Computed values

When Sr₆TaS₈ (Fm-3m) is calculated with SOGGA, the DOS within ~0.4 eV of E_F is 0.411 states/eV per atom. When Y₂Ru₂O₇ (Fd-3m) (-2% biaxial strain parallel to (001)) is calculated with DFT (PBEsol), the DOS within ~0.4 eV of E_F is 0.686 states/eV per atom, the electron spin polarization in an energy window around E_F is -12.16 % and the largest local spin magnetic moment μ_spin is 0.268 μB. When unstrained Y2Ru2O7 (cubic pyrochlore, Fd-3m) is measured, the ordered moment is 1.36 μB (for Ru, neutron powder diffraction). When ZrNb₂Si₂C₅ (P3m1) (P3m1-ordered, unlike-pair fraction 40%) is calculated with DFT (PBEsol), the DOS within ~0.4 eV of E_F is 0.311 states/eV per atom and the energy difference ΔE with respect to the P3m1 arrangement having 20% dissimilar-atom pairs is 52.61 meV per atom. We ran DFT (PBEsol) on Cu₃AsS₄ (Pc) and found that its DOS within ~0.4 eV of E_F is 0.590 states/eV per atom and its ΔE vs. Pmn21 order is 59.11 meV per atom.